Simulation summary

At the HSE06 level, Ag₁₆PtSn₇Se₁₆S₈ [Pm, No. 6] shows a calculated band gap of 0.53 eV.
According to r2SCAN, ScTiGe (001) [I4/mmm, No. 139] has an adsorption energy of whole CH4 in r2SCAN of -0.15 eV.
According to the study of a defect in DD-RSH-CAM (with r2SCAN's lattice and size correction), Fᵢ in CsIO₃ (cesium iodate) [R3m, No. 160] has a defect's donor level by DD-RSH-CAM, below the conduction-band bottom of 4.01 eV, a defect's acceptor level by DD-RSH-CAM, above the valence-band top of 2.40 eV and a defect's deepest level by DD-RSH-CAM, from the nearer band edge of 2.40 eV.
At the r2SCAN+rVV10 level, ErCoGa [Pnma] (remark: 4f moments left out) shows a largest atomic moment of 1.33 μB, a magnetisation of 0.00 T, a size of the spin polarisation at Fermi level of 0.00 % and a lead of parallel spins over the best other order of -75 meV per magnetic atom.
According to HSE06 with spin-orbit coupling where it matters, at 300 K, BeSiAsP [Cc, No. 9] (carriers: electrons) has a density-of-states mass of the electrons in HSE06 of 0.94 mₑ.
According to band alignment in G0W0 (on r2SCAN's bands), chalcopyrite MgSnAs₂ (110) (against: GaAs) (remark: about 0.3 eV less on a face of like energy) has an ionisation energy by G0W0 of 5.97 eV, an electron affinity by G0W0 of 4.48 eV and a barrier for holes from GaAs by G0W0 of 0.24 eV.
At the r2SCAN level, Y₂AuGe [Amm2, No. 38] shows a bulk modulus of 87 GPa.
At the r2SCAN+U level, BaMo(PO₄)₂ [C2/m, No. 12] shows a calculated least direct gap of 1.56 eV.
In experiments on Sb2SeS2 (alloy, Pnma), the band gap is 1.42 eV (film, optical transmission). According to HSE06, Sb₂SeS₂ [Pnma, No. 62] has a calculated least direct gap of 0.84 eV.
According to r2SCAN, Ta₁₁Pt₄ [P4₂/mnm, No. 136] has a volume of 17.2 Å³/atom.
At the r2SCAN+rVV10 level, h-ZrRuAs (101̄1) shows a work function of 3.94 eV.
At the r2SCAN level, Ga₁₅CrSi₁₆O₄₈ [Cm, No. 8] (remark: the magnetic order is undecided) shows a magnetic moment of 0.04 μB/atom.